{"compound": "Mo₃S₄Se₂", "system": "2D form", "method": "LDA", "remark": "doubtful", "ionization potential [eV]": 6.21}
{"compound": "ordered Sn₀.₅Ge₀.₅", "space_group": "R-3m", "method": "PBE", "remark": "doubtful: it includes the strain energy of another functional's geometry", "heat of formation [eV per atom]": 0.04}
{"compound": "beta-N₄Si₃", "method": "PBE", "remark": "doubtful: it includes the strain energy of another functional's geometry", "heat of formation [eV per atom]": -1.10, "lab value": "formation enthalpy = -828 kJ/mol (powder, 298.15 K, fluorine combustion calorimetry)"}
{"compound": "Mn2SSe", "space_group": "P3m1", "system": "(11-20) surface, 8.0 Å film", "method": "vdW-DF2", "remark": "not the ground state", "calculated electronic band gap [eV]": 0.00}
{"compound": "ordered Ga₀.₅Al₀.₅N", "system": "(110)-oriented slab, about 10 Å thick ({100} on the underlying cubic axes), with In for the outermost Al", "method": "PBE", "work function Φ [eV]": 3.14}
{"compound": "Mn2PAs", "space_group": "Pmc21", "system": "(010) surface, 17.7 Å film", "method": "AM05", "remark": "doubtful: it includes the strain energy of another functional's geometry", "E_surf [J/m2]": 2.26}
{"compound": "Ag₃Sb", "space_group": "Pmmn", "system": "point defect Si_Sb, under +2% of biaxial strain in the (010) plane, 25% Si", "method": "LDA", "DOS near EF (about ±0.4 eV) [states/eV per atom]": 0.265}
{"compound": "Al₂As₃In₂Sb", "space_group": "R3m", "system": "point defect Sn_Sb, 1 in 4", "method": "PBEsol", "a-axis length [Å]": 4.205, "lattice constant c [Å]": 42.13, "average distance from the impurity site to the 4 nearest atoms [Å]": 2.697, "volume change per atom [%]": -0.353}
{"compound": "ordered In₀.₄Ga₀.₆As", "space_group": "Cm", "system": "point defect Pb_In (site 2 of 2), 1 in 6", "method": "MACE-MPA-0 (machine-learned potential)", "substitution energy [eV]": 1.01}
{"compound": "NZr", "space_group": "P6₃/mmc", "system": "point defect Hᵢ⁰, 36-atom cell", "method": "PBE", "max. displacement of host atoms [Å]": 0.048}
{"compound": "ordered FeSe₀.₅Te₀.₅", "space_group": "P4mm", "system": "2D form, 4 layers", "method": "rev-vdW-DF2", "remark": "doubtful", "work function Φ [eV]": 4.42}
{"compound": "NaFeAs", "space_group": "P4/nmm", "method": "PBE", "DOS near EF (about ±0.4 eV) [states/eV per atom]": 0.599}